First-principles data

When K₂MnPdF₆ [#225] is calculated with r²SCAN+U, the computed band gap is 1.43 eV.

When LaCuOSe (P4/nmm) is measured, the band gap is 2.82 eV. We ran r²SCAN+rVV10 on lanthanum copper oxyselenide [#129] and found that its computed Eg (direct) is 1.81 eV.

When Cs₂CuMnCl₆ [#12] is calculated with r²SCAN+U+rVV10 (remark: the magnetic order is undecided), the net spin moment is 0.00 μ_B/atom.

We ran DFT (PBE) on zinc pyrosulfate [#4] and found that its volume per atom is 14.1 Å³/atom.

Experimentally, CoV2O6 (C2/m) has an ordered moment of 4.77 μB (for Co, including a large orbital part, at 4 K, by neutron diffraction, on a powder). Experimentally, CoV2O6 (P-1) has a saturation moment per atom of 0.3222 μB (powder, in a saturating field, 2 K, magnetisation isotherm). We ran r²SCAN+U on cobalt(II) metavanadate [#15] (remark: the magnetic order is undecided) and found that its largest local moment is 2.57 μB, its μ0M is 0.37 T and its ferromagnetic stabilization energy relative to the lowest competing magnetic order is 0.0 meV per magnetic atom.

We ran DFT (r2SCAN) on SmZn₃As₃ [#194] (remark: 4f levels left out) and found that its computed band gap is 0.24 eV.

We ran r²SCAN+rVV10 on Cs₂NaSbBr₆ [#225] and found that its net spin moment is 0.00 μ_B/atom.

We ran r²SCAN+rVV10 on Tl₂SnTe₂ [#164] and found that its ρ_calc is 7.57 g/cm3, its E_coh per atom is 2.92 eV atom⁻¹ and its D(EF) is 0.024 per eV per atom.

When Ni₂Hf₃Ta₂O₁₃ [#12] is calculated with DFT (PBE), the largest local moment is 1.53 μB, the μ0M is 0.00 T and the ferromagnetic stabilization energy relative to the lowest competing magnetic order is -22 meV per magnetic atom.

We ran r²SCANh on Ba2LuSbO6 [Fm-3m] and found that its computed band gap is 5.43 eV.

We ran DFT (PBE) on PrFe₂B₆ [#51] and found that its ρ_calc is 6.18 g/cm3, its energy above the convex hull of competing phases is 63 meV atom⁻¹ and its D(EF) is 0.35 per eV per atom.

When I-copper tungsten selenide is calculated with DFT (r2SCAN), the r2SCAN electronic dielectric constant is 7.30.

When dolomite-type BaSn(BO₃)₂ is calculated with r²SCAN+rVV10, the shear modulus is 43.1 GPa and the Young's modulus E is 115 GPa.

When Li₂LuAuCl₆ [#2] is calculated with DFT (r2SCAN), the formation enthalpy is -1.87 eV atom⁻¹.

We ran DFT (r2SCAN) on UPSe [#129] and found that its ρ_calc is 8.85 g/cm3, its energy above the convex hull of competing phases is -39 meV atom⁻¹, its E_coh per atom is 5.10 eV atom⁻¹ and its D(EF) is 0.63 per eV per atom.

When Li₂SrBe(PO₄)₂ [#2] (spin-restricted) is calculated with DFT (r2SCAN), the formation enthalpy is -2.77 eV atom⁻¹.

When CrPSe4 [C2/m] is calculated with r²SCAN+rVV10, the largest local moment is 2.87 μB, the μ0M is 0.00 T and the ferromagnetic stabilization energy relative to the lowest competing magnetic order is -2 meV per magnetic atom.

When calcite lutetium orthoborate [#167] is calculated with r²SCAN0, the net spin moment is 0.00 μ_B/atom.

We ran r²SCAN+U+V on FeAlBO₄ [#62] (element: Fe) and found that its mean Hubbard parameter U from r2SCAN linear-response calculations is 6.30 eV and its mean linear-response V (metal–ligand, r2SCAN) is 0.70 eV.

We ran DFT (PBE) on Nb₂OsB₂ [#127] and found that its net spin moment is 0.00 μ_B/atom.

We ran r²SCAN+rVV10 on Li₂AgAs [#63] and found that its net spin moment is 0.00 μ_B/atom.

We ran r²SCAN+U on Li₂CuMn₃O₈ [#12] and found that its formation enthalpy is -1.85 eV atom⁻¹.

We ran an optimally tuned hybrid (PBE-based) on BiCd2I7 [C2] and found that its tuned short-range exact-exchange mixing parameter is 39.2 % and its mean-square spread of the Wannier orbital chosen for optimal tuning is 2.25 Å².

When K₂MnI₆ [#14] is calculated with DFT (r2SCAN), the net spin moment is 0.33 μ_B/atom.

We ran DFT (PBE) on Cu₂Be₄S₃ [#115] and found that its formation enthalpy is -0.48 eV atom⁻¹.

We ran DFT (r2SCAN) on Na₂MgGeO₄ [#7] and found that its volume per atom is 13.3 Å³/atom.

When GaTaO₃ [#148] is calculated with DFT (r2SCAN), the formation enthalpy is -2.33 eV atom⁻¹.

We ran DFT (r2SCAN) on Fe₄ZrN₅ [#119] and found that its formation enthalpy is -0.42 eV atom⁻¹.

We ran r²SCAN+U on Li₂NiMnO₄ [#3] and found that its computed band gap is 1.59 eV.

When PO₂Br [#9] is calculated with r²SCAN+rVV10, the computed Eg (direct) is 4.93 eV.

When TiVMoB₇ [#166] is calculated with DFT (r2SCAN), the formation enthalpy is -0.69 eV atom⁻¹.

We ran G0W0@r²SCAN, before the exciton on caesium hexachlorotantalate [#15] and found that its computed fundamental gap from G0W0 without electron–hole interaction is 5.25 eV.